Computed values

Mg2Rh3In (Cmmm), uniaxial strain ∥ [100]: -1.5% by r²SCAN -> maximum first-shell bond length around rhodium 2.736 angstrom, average Poisson strain 0.438 %
magnesium orthostannate (Mg2SnO4) (Cmc21) by HSE06+BSE -> refractive index n at 589 nm with electron-hole interaction 2.004
MgZnSe2 (P-4m2), +1.5% shear strain between [100] and [001] by GW (G₀W₀@HSE06) -> calculated smallest valence-to-conduction band gap at the same k-point 3.548 eV
Hg2SiGeSe2 (Pc) by r²SCAN (remark: doubtful: it relaxed to a cell whose proportions differ from the given one's by over 8%) -> ⟨ε_∞⟩ 14.17, orientationally averaged refractive index in the long-wavelength limit 3.765
Mg2SSe (I-42d) by HSE -> calculated band-gap energy 3.96 eV
lithium tellurite (Li2TeO3) (P321) by MACE-MPA-0 (machine-learned potential) -> mean atomic volume 13.0 Å^3/atom [experiment: Li2TeO3 (C2/m): volume 27.53 Å³/atom (diffraction)]
Ba3ZnO4 (R-3c) by rigid-ion Morse (force field) -> elastic stiffness coefficient c44 25.14 GPa, Poisson's ratio (Voigt–Reuss–Hill average) 0.283, speed of sound (longitudinal, polycrystalline) 4.103 km s⁻¹, transverse wave speed c_T in a polycrystalline solid 2.255 km s⁻¹, elastic Debye temperature θ_D 280.9 K
Mg5ZnO6 (P4/mmm) by rigid-ion Morse (force field) -> mean atomic volume 9.4 Å^3/atom